First-principles data

Q: What does SevenNet-l3i5 (machine-learned potential) give for Zr5Al2C3 (R-3m) (remark: without LO-TO splitting)?
A: The maximum zone-center phonon frequency (no LO-TO splitting) is 594 cm^-1.

Q: What does PET-OMat-S+D3(BJ) (machine-learned potential) give for InGa3Te2Se2 (P3m1) (remark: without LO-TO splitting)?
A: The maximum zone-center phonon frequency (no LO-TO splitting) is 280 cm^-1.

Q: What does PET-MAD-S 1.6 (machine-learned potential) give for HfSiSe (P4/nmm) (remark: without LO-TO splitting)?
A: The maximum zone-center phonon frequency (no LO-TO splitting) is 338 cm^-1.

Task: estimate the PET-OMAD-S (machine-learned potential) result for CdHgSeTe (P3m1) (uniaxial strain ε = -0.5% along [0001]) (remark: without LO-TO splitting).
Answer: maximum zone-center phonon frequency (no LO-TO splitting) 161 cm^-1

Q: What does GGA-PBEsol give for BaO9Sr2Ti3 (P-3m1) (ε_biax = +2.25% in the (0001) plane) (remark: without LO-TO splitting)?
A: The maximum zone-center phonon frequency (no LO-TO splitting) is 752 cm^-1.

Task: estimate the GFN1-xTB (tight binding) result for Zr2S3Se (Cm) (remark: doubtful: it relaxed to a cell whose proportions differ from the given one's by over 8%; without LO-TO splitting).
Answer: maximum zone-center phonon frequency (no LO-TO splitting) 340 cm^-1

Task: estimate the MACE-MPA-0 (machine-learned potential) result for ordered Ta0.125Nb0.875N (P2/m) (remark: without LO-TO splitting).
Answer: maximum zone-center phonon frequency (no LO-TO splitting) 574 cm^-1

Task: estimate the GGA-PBEsol result for B1 CdO (uniaxial strain ε = +0.8% along [110]) (remark: without LO-TO splitting).
Answer: maximum zone-center phonon frequency (no LO-TO splitting) 258 cm^-1
Experiment gives unstrained CdO (rocksalt, Fm-3m) a highest zone-centre phonon of 262 cm⁻¹ (infrared measurements).

Task: estimate the GGA-PBE result for ordered Ga0.5Al0.5P (R3m) (at 0.5 GPa) (remark: without LO-TO splitting).
Answer: maximum zone-center phonon frequency (no LO-TO splitting) 429 cm^-1

Task: estimate the GGA-PBE result for GeSi5 (I-4m2) (ε_biax = -2.25% in the (001) plane) (remark: without LO-TO splitting).
Answer: maximum zone-center phonon frequency (no LO-TO splitting) 503 cm^-1

Task: estimate the SevenNet-0 (machine-learned potential) result for W2AlN3 (P-6m2) (remark: without LO-TO splitting).
Answer: maximum zone-center phonon frequency (no LO-TO splitting) 651 cm^-1

Task: estimate the SevenNet-l3i5 (machine-learned potential) result for Cd3MgO6Sn2 (P3m1) (remark: without LO-TO splitting).
Answer: maximum zone-center phonon frequency (no LO-TO splitting) 443 cm^-1

Task: estimate the SevenNet-l3i5 (machine-learned potential) result for BaO6SrTiZr (Pmm2) (remark: without LO-TO splitting).
Answer: maximum zone-center phonon frequency (no LO-TO splitting) 750 cm^-1

Q: What does PET-OMat-S (machine-learned potential) give for ordered Sn0.25Si0.75 (P-4m2) (uniaxial strain ε = +2.25% along [110]) (remark: without LO-TO splitting)?
A: The maximum zone-center phonon frequency (no LO-TO splitting) is 439 cm^-1.

Task: estimate the GGA-PBE result for TiPtSi (F-43m) (+1% uniaxial strain along [001]) (remark: without LO-TO splitting).
Answer: maximum zone-center phonon frequency (no LO-TO splitting) 284 cm^-1

Q: What does GGA-PBEsol give for CdMg4O5 (I-4m2) (-0.8% biaxial strain in the (001) plane) (remark: without LO-TO splitting)?
A: The maximum zone-center phonon frequency (no LO-TO splitting) is 646 cm^-1.

Task: estimate the MACE-MPA-0 (machine-learned potential) result for GaSbAs2 (R3m) (on the lattice of GaAlAs2) (remark: without LO-TO splitting).
Answer: maximum zone-center phonon frequency (no LO-TO splitting) 183 cm^-1

Q: What does PET-MAD-S 1.6 (machine-learned potential) give for HfSi4Ta2Zr (Pmmm) (remark: without LO-TO splitting)?
A: The maximum zone-center phonon frequency (no LO-TO splitting) is 371 cm^-1.

Q: What does r²SCAN give for La5Sn3 (P63/mcm) (remark: without LO-TO splitting)?
A: The maximum zone-center phonon frequency (no LO-TO splitting) is 134 cm^-1.

Task: estimate the DFT-LDA result for α-Ti (remark: without LO-TO splitting).
Answer: maximum zone-center phonon frequency (no LO-TO splitting) 212 cm^-1

Task: estimate the GFN1-xTB (tight binding) result for ordered GaP0.5As0.5 (Pmn21) (ε_biax = +2% in the (001) plane) (remark: without LO-TO splitting).
Answer: maximum zone-center phonon frequency (no LO-TO splitting) 310 cm^-1

Task: estimate the GGA-PBE result for layered hexagonal AlN (P63/mmc) (started as P63/mmc) (remark: without LO-TO splitting).
Answer: maximum zone-center phonon frequency (no LO-TO splitting) 677 cm^-1
Experiment gives AlN (F-43m) a highest zone-centre phonon of 646 cm⁻¹ (film, infrared spectroscopic ellipsometry).

Q: What does MACE-MPA-0 (machine-learned potential) give for CaIn2O6Zr (R32) (remark: without LO-TO splitting)?
A: The maximum zone-center phonon frequency (no LO-TO splitting) is 624 cm^-1.

Task: estimate the Stillinger-Weber (force field) result for Cd3ZnS4 (P-43m) (remark: without LO-TO splitting).
Answer: maximum zone-center phonon frequency (no LO-TO splitting) 417 cm^-1

Q: What does Stillinger-Weber (force field) give for CdSeTeZn (Pmm2) (ε_biax = -1.6% in the (100) plane) (remark: without LO-TO splitting)?
A: The maximum zone-center phonon frequency (no LO-TO splitting) is 302 cm^-1.

Q: What does PET-OMAD-S (machine-learned potential) give for As2In3Sb (I-4m2) (remark: without LO-TO splitting)?
A: The maximum zone-center phonon frequency (no LO-TO splitting) is 202 cm^-1.

Q: What does PET-OMAD-S+D3(BJ) (machine-learned potential) give for Ga2SeS (P-6m2) (remark: without LO-TO splitting)?
A: The maximum zone-center phonon frequency (no LO-TO splitting) is 348 cm^-1.
Measurements on GaSe0.5S0.5 (alloy, layered hexagonal, P63/mmc) find a highest zone-centre phonon of 340 cm⁻¹ (Raman spectroscopy).

Task: estimate the PET-OMAD-S+D3(BJ) (machine-learned potential) result for theta-Al2O3 (C2/m) ((001) biaxial strain, ε∥ = +3%, ε⊥ = 0) (remark: without LO-TO splitting).
Answer: maximum zone-center phonon frequency (no LO-TO splitting) 789 cm^-1
In the lab, unstrained Al2O3 (corundum, R-3c) shows a highest zone-centre phonon of 751 cm⁻¹ (ceramic, Raman backscattering).

Q: What does PET-OMat-S (machine-learned potential) give for HfS2Sb2Sr (P4mm) (remark: without LO-TO splitting)?
A: The maximum zone-center phonon frequency (no LO-TO splitting) is 274 cm^-1.

Task: estimate the GGA-PBEsol result for hawleyite (CdS) (uniaxial strain ε = +2% along [001]) (remark: without LO-TO splitting).
Answer: maximum zone-center phonon frequency (no LO-TO splitting) 237 cm^-1
In the lab, CdS (F-43m) shows a highest zone-centre phonon of 246 cm⁻¹ (film, 4.1 nm, 100 K, in situ resonant Raman).

Q: What does SevenNet-0+D3(BJ) (machine-learned potential) give for BiLiO2 (P-6m2) (remark: without LO-TO splitting)?
A: The maximum zone-center phonon frequency (no LO-TO splitting) is 339 cm^-1.

Q: What does non-SCC DFTB (tight binding) give for 3C-CSi (F-43m) (ε_biax = -3% in the (001) plane) (remark: without LO-TO splitting)?
A: The maximum zone-center phonon frequency (no LO-TO splitting) is 892 cm^-1.
Measurements on unstrained CSi (3C (zinc blende), F-43m) find a highest zone-centre phonon of 797.5 cm⁻¹ (292 K, FTIR reflectance).